Compound  Symmetry  Theory  Result  experimental value
CdGeN2  I-42d  r2SCAN meta-GGA  m_h (∥ ab) 1.2 m₀; c-axis hole effective mass 1.3 m₀  -
LuNiAl  P-62m, No. 189  r2SCAN meta-GGA  elastic constant C11 151 GPa; elastic constant C12 72.6 GPa; elastic constant C13 102 GPa; elastic constant C33 124 GPa; elastic constant C44 72.0 GPa  -
Rb3Li2PuF9  P-3m1, No. 164  r²SCAN shifted to the HSE06 gap  n(E ⊥ c) at 589 nm 1.47; refractive index along the c axis at 589 nm 1.50  -
BaSrPdSi  R3m, No. 160  r²SCAN+rVV10  rigidity modulus 7.6 GPa; elastic modulus 20.4 GPa; ν 0.34; density 4.28 g/cm^3; bulk modulus (K) 19.5 GPa; A^U 6.8  -
RbPdSe  C2/m, No. 12  r²SCAN+rVV10  average atomic basin volume of rubidium from Bader analysis 28.6 Å³; average atomic basin volume of palladium from Bader analysis 23.1 Å³; average atomic basin volume of selenium from Bader analysis 33.7 Å³  -
RbMn3Sb5  P6/mmm, No. 191  r²SCAN+rVV10  number of 4p electrons per rubidium atom in filled states 6.0; centre of gravity of the occupied Rb 4p states with respect to the Fermi energy -12.35 eV; number of 3d electrons per manganese atom in filled states 5.8; centre of gravity of the occupied Mn 3d states with respect to the Fermi energy -2.41 eV; number of 5s electrons per antimony atom in filled states 1.8; centre of gravity of the occupied Sb 5s states with respect to the Fermi energy -9.43 eV  -
MnP3O9  P2_12_12_1, No. 19  r²SCAN+U  largest sphere-integrated spin magnetisation 3.35 μB; mean spin-splitting energy over the uppermost 1 eV of the occupied bands 0.004 eV; average spin splitting in the lowest 1 eV of unoccupied states 0.00 eV  -
TaCuSi  Imma, No. 74  r2SCAN meta-GGA  number of 5d electrons per tantalum atom in filled states 4.3; centre of gravity of the occupied Ta 5d states with respect to the Fermi energy -2.63 eV; number of 3d electrons per copper atom in filled states 9.6; centre of gravity of the occupied Cu 3d states with respect to the Fermi energy -4.24 eV; number of 3p electrons per silicon atom in filled states 3.0; centre of gravity of the occupied Si 3p states with respect to the Fermi energy -5.15 eV  -
VNi5Al4  P4/mmm, No. 123  r2SCAN meta-GGA  Ni–Al nearest-neighbor distance 2.47 Å; V–Ni nearest-neighbor distance 2.54 Å  -
Y2Pt5Ga  I4mm, No. 107  r2SCAN meta-GGA  Pt–Ga nearest-neighbor distance 2.53 Å; nearest-neighbour Pt–Pt distance 2.81 Å; Y–Pt nearest-neighbor distance 2.90 Å  -
CaLa2ScBi4  P2/m, No. 10  r²SCAN+rVV10  L* value 65; a* 0.00; b* coordinate in CIELAB colour space -8; chroma C* 8  -
SrAg2SnS4  I222, No. 23  r2SCAN meta-GGA  elastic constant C11 100 GPa; elastic constant C12 37.4 GPa; elastic constant C13 32.4 GPa; elastic constant C22 46.8 GPa; elastic constant C23 29.1 GPa; elastic constant C33 53.6 GPa  -
La4CoIn  C2/m  r2SCAN meta-GGA  ω_p 1.82 eV; v_F,rms 2.15 ×10⁵ m/s; electrical resistivity times electron MFP 34.3 ×10⁻¹⁶ Ω m²; minimum plasma frequency 1.65 eV; maximum plasma frequency 2.02 eV; ρλ along the most favorable axis 28.4 ×10⁻¹⁶ Ω m²  -
CuIrS4  P2_1/c, No. 14  r2SCAN meta-GGA  average atomic basin volume of copper from Bader analysis 11.0 Å³; average atomic basin volume of iridium from Bader analysis 15.6 Å³; average atomic basin volume of sulfur from Bader analysis 17.0 Å³  -
Co5Ni6Ir  Immm  r2SCAN meta-GGA  number of 3d electrons per cobalt atom in filled states 7.7; centre of gravity of the occupied Co 3d states with respect to the Fermi energy -3.01 eV; number of 3d electrons per nickel atom in filled states 8.8; centre of gravity of the occupied Ni 3d states with respect to the Fermi energy -2.40 eV; number of 5d electrons per iridium atom in filled states 8.1; centre of gravity of the occupied Ir 5d states with respect to the Fermi energy -3.68 eV  -
C10H7Br5O2  Cc, No. 9  r²SCAN + spin-orbit coupling  spin-orbit-induced spin splitting in the valence band 4 meV; linear spin-splitting coefficient for holes 0.05 eV Å; spin splitting Δ_CB 0.00 meV  -
TiVMo4  P4/mmm, No. 123  r2SCAN meta-GGA  volume per atom 15.2 Å3/atom  -
raspite (PbWO4)  P2_1/c, No. 14  r2SCAN meta-GGA  bulk modulus (K) 56.4 GPa  PbWO4 (scheelite, I41/a): bulk modulus = 64 GPa (298 K, isothermal, K' fixed at 4, high-pressure X-ray diffraction)
Rh2Zn6Ga  C2/m, No. 12  r2SCAN meta-GGA  maximum ρλ over the transport axes 15.6 ×10⁻¹⁶ Ω m²  -
C16H14N2O4Zn  P-1  HSE06 hybrid DFT  computed minimum direct band gap 4.53 eV; bandgap calculated with spin–orbit coupling (SOC) 4.50 eV  -
C9H9N3O6  P-1, No. 2  r²SCAN + spin-orbit coupling  spin-orbit-induced spin splitting in the valence band 0.00 meV; linear spin-splitting coefficient for holes 0.00 eV Å; spin splitting Δ_CB 0.00 meV; linear spin-splitting coefficient of the conduction band 0.00 eV Å  -
K2NpI6  R-3, No. 148  HSE06 hybrid DFT  computed band gap 2.38 eV  -
Nb5Rh4Au  P4/mmm, No. 123  r2SCAN meta-GGA  imaginary part of the interband dielectric function at 3 eV 19; imaginary part of the interband dielectric function at 5 eV 14  -
C16H8F2N2O2  P21/c  r²SCAN+rVV10  volume per atom 9.6 Å3/atom  volume = 10.15 Å³/atom (100 K, diffraction)